Calculated properties

PBE predicts that InAlS3 (R3c, No. 161) has a volume of 20 Å³/atom. PBEsol predicts that CaMg2As2 (P-3m1) (-0.8% biaxial strain in the (0001) plane) (remark: without LO-TO splitting) has a highest zone-center phonon of 285 cm-1. SevenNet-0 (machine-learned potential) predicts that ordered Ge0.75Si0.25 (R3m, No. 160) (-2.4% biaxial strain in the (11-20) plane) has an energy relative to the unstrained cell of 8.072 meV/atom and a mean in-plane stress, positive in tension of -2.491 GPa. LDA (VWN) predicts that CoPd3Ni2 (C2/m, No. 12) (-4.5% uniaxial strain along [001]) has a magnetic moment of 0.7 μB/atom. PBE+U predicts that Fe6SiO8 (P6_3mc, No. 186) has a lattice constant a of 6.771 Å and a lattice constant c of 11.48 Å. MACE-MPA-0 (machine-learned potential) gives ordered CoGe0.125Si0.875 (R3, No. 146) a shear modulus (Hill average) of 125.3 GPa, a Young's modulus (Hill average) of 321.2 GPa, an elastic constant C11 of 414.9 GPa, an elastic constant C12 of 161.8 GPa, an elastic constant C13 of 158.9 GPa and an elastic constant C33 of 416.5 GPa. WC predicts that NaCl-type zinc telluride has a volume of 23 Å³/atom. Experimentally, ZnTe (F-43m) has a volume of 28.08 Å³/atom (diffraction). r2SCAN gives Sr2PbTi3O9 (P4/mmm) (-0.5% biaxial strain in the (001) plane) (remark: doubtful) a hole mass (harmonic mean over directions) of 1.409 m_e. PBE predicts that Au3La (P4/mmm, No. 123) has a bulk modulus of 79 GPa. PBE predicts that Hf4CN3 (C2/m, No. 12) has a volume of 12 Å³/atom. SCAN predicts that fluorite-type cobalt disilicide (Fm-3m, No. 225) has an elastic constant C44 of 81.14 GPa. As measured, CoSi2 (Fm-3m) has a C44 of 84 GPa (single crystal, 298 K, ultrasonic). MACE-MPA-0 (machine-learned potential) predicts that Ga3AlS6 (R3) has a shear modulus (Hill average) of 23.28 GPa, a Young's modulus (Hill average) of 64.18 GPa, an elastic constant C11 of 141.1 GPa, an elastic constant C12 of 85.22 GPa, an elastic constant C13 of 49.05 GPa and an elastic constant C33 of 146.8 GPa. PBEsol predicts that ordered AgTa0.5Nb0.5O3 (C2, No. 5) (remark: doubtful: the cells may differ in a second way, such as a distortion that only some of them made, so their differences needn't come from the stated change) has an electron effective mass of 0.74 m_e. PBE gives rock-salt ZrC (Fm-3m) (at 15 GPa) a volume of 12 Å³/atom. In experiments on ZrC (Fm-3m) at ambient pressure, the volume is 12.98 Å³/atom (298 K, diffraction). LDA predicts that ordered Ge0.25Sn0.75S1.25Se0.75 (Pm, No. 6) (+0.8% biaxial strain in the (001) plane) (remark: doubtful: the k-points may have missed a band edge, or a crossing of bands) has a hole mass (harmonic mean over directions) of 0.608 m_e. PBEsol gives CuGa5Te8 (P-42m, No. 111) a volume of 29 Å³/atom. MACE-MPA-0 (machine-learned potential) gives ordered Ba0.5Sr0.5Hf0.5Ti0.5O3 (Pmm2, No. 25) a volume of 14 Å³/atom. PBEsol gives LaLuAl2O6 (R32, No. 155) a hole mass (harmonic mean over directions) of 0.922 m_e. GFN1-xTB (tight binding) gives ordered Si0.5Ge0.5 (Cm, No. 8) (remark: doubtful: the gap is so narrow that the bands may be crossed or inverted) a theoretical smallest direct gap of 0.229 eV. SevenNet-0 (machine-learned potential) gives TaW2 (Fmmm, No. 69) a lowest optical phonon at the zone centre (negative if imaginary) of 62.02 cm⁻¹. LDA predicts that HfCoGa (P-62m, No. 189) has a density of states within about 0.2 eV of the Fermi level of 0.673 states/eV per atom. PET-MAD-S 1.6 (machine-learned potential) predicts that NaMgP (P4/nmm, No. 129) has a volume of 21 Å³/atom. rev-vdW-DF2 gives a sheet of SnSc2Se4 (remark: doubtful) an ionization potential of 6.1 eV. PBE predicts that MgZnO2 (Pmn21) (-2.4% uniaxial strain along [001]) has a theoretical band gap of 1.7 eV. In experiments on Mg0.5Zn0.5O (alloy), the band gap is 4.5 eV (film). PW91 gives iridium ditelluride (IrTe2) (C2/m, No. 12) (+1% biaxial strain in the (001) plane) a density of states within about 0.2 eV of the Fermi level of 0.243 states/eV per atom, an energy relative to the unstrained cell of 2.771 meV/atom and a mean in-plane stress, positive in tension of 1.724 GPa. rigid-ion Morse (force field) gives Ca3MnO4 (C2/m, No. 12) (-0.5% biaxial strain in the (010) plane) an energy relative to the unstrained cell of 0.462 meV/atom and a mean in-plane stress, positive in tension of -1.134 GPa. PBE+D3(BJ) gives antimony sulfide bromide (SbSBr) (Pnma, No. 62) (+2% biaxial strain in the (010) plane) a volume of 27 Å³/atom. As measured, unstrained SbSBr (Pnma) has a volume of 26.18 Å³/atom (diffraction). PBEsol predicts that Y2Sc2InN5 (R3m) (+1.5% biaxial strain in the (0001) plane) has a lattice constant a of 3.364 Å, a lattice constant c of 39.70 Å, a density of 5.794 g/cm³, a mean distance to the nearest neighbour of 2.330 Å, a shortest distance from N to its first shell of neighbours of 2.269 Å and a longest distance from N to its first shell of neighbours of 2.418 Å. PBE gives ordered Zn0.5Cd0.5CuF4 (I422, No. 97) a magnetic moment of 0.2 μB/atom. PBE gives ordered SrZr0.5Ti0.5O3 (Amm2, No. 38) a formation energy of -3.2 eV/atom. LAK gives ordered Ti0.5Zr0.5O2 (R-3m, No. 166) (at 9 GPa) a hole mass (harmonic mean over directions) of 0.655 m_e. HSE03 gives ordered Sc0.5In0.25Al0.25N (R-3m, No. 166) a theoretical band gap of 2.4 eV.